First-principles data

With r²SCAN, we obtain for Sc4GaN5 (space group C2/m) (remark: doubtful: it includes the strain energy of another functional's geometry) a formation energy of -1.77 eV per atom. When unstrained Li8GeO6 (P63cm) is measured, the volume is 9.37 Å³/atom (diffraction). Calculations on Li8GeO6 (space group P63cm) (+3% [1-100] uniaxial strain) with LDA yield a volume of 8.9 Å³ per atom. With optB88-vdW, we obtain for lithium calcium silicate (space group P3121) (+2.4% [0001] uniaxial strain) a calculated smallest direct gap of 5.145 eV. Calculations on Sc2SnO5 (space group Cmcm) with rigid-ion Morse (force field) (remark: without LO-TO splitting) yield a highest zone-center phonon of 860 cm⁻¹. Measurements on LiInSn (F-43m) find a volume of 24.80 Å³/atom (diffraction). Calculations on half-Heusler LiInSn with GGA-PBE yield a volume of 26.8 Å³ per atom. With PET-OMat-S (machine-learned potential), we obtain for Hf4TiGeSi2O16 (space group P-4m2) (remark: without LO-TO splitting) a highest zone-center phonon of 997 cm⁻¹. With r²SCAN, we obtain for Ba2SrCrO5 (space group I4/mcm) a largest spin moment on one atom of 1.820 μB. With GGA-PBEsol, we obtain for MgIn2GeO6 (space group P4/mmm) a volume of 10.8 Å³ per atom. In the lab, SiO2 (quartz, P3121) shows a band gap of 9.0 eV (approximate). With HSE06@PBE, we obtain for silica (space group C2) a calculated band gap of 7.47 eV. Measurements on unstrained SrTiO3 (Pm-3m) find a volume of 11.91 Å³/atom (diffraction). Calculations on SrTiO3 (space group P4mm) (+0.8% biaxial strain in the (001) plane) with rigid-ion Morse (force field) yield a volume of 12.2 Å³ per atom. Measurements on GaN (F-43m) at ambient pressure find a highest zone-centre phonon of 552 cm⁻¹. Calculations on cubic gallium nitride (at 3 GPa) with LAK (remark: without LO-TO splitting) yield a highest zone-center phonon of 563 cm⁻¹. In experiments on Si (diamond, Fd-3m), the bulk modulus is 99 GPa. Calculations on hexagonal diamond Si (space group P63/mmc) with modified Tersoff (force field) yield a bulk modulus of 101 GPa. With SevenNet-0+D3(BJ) (machine-learned potential), we obtain for HfTi2VO8 (space group Cm) (remark: without LO-TO splitting) a highest zone-center phonon of 798 cm⁻¹. With GGA-PBE, we obtain for Fe6ZnSn (space group P2/m) a magnetic moment of 1.85 μB per atom. Calculations on ZrPdPb2 (space group P4/nmm) with GGA-PBEsol yield a density of states within about 0.2 eV of the Fermi level of 0.479 states/eV per atom. Measurements on AlAs (F-43m) find a volume of 22.67 Å³/atom (diffraction). With GGA-PBE, we obtain for rock-salt aluminum arsenide a volume of 18.7 Å³ per atom.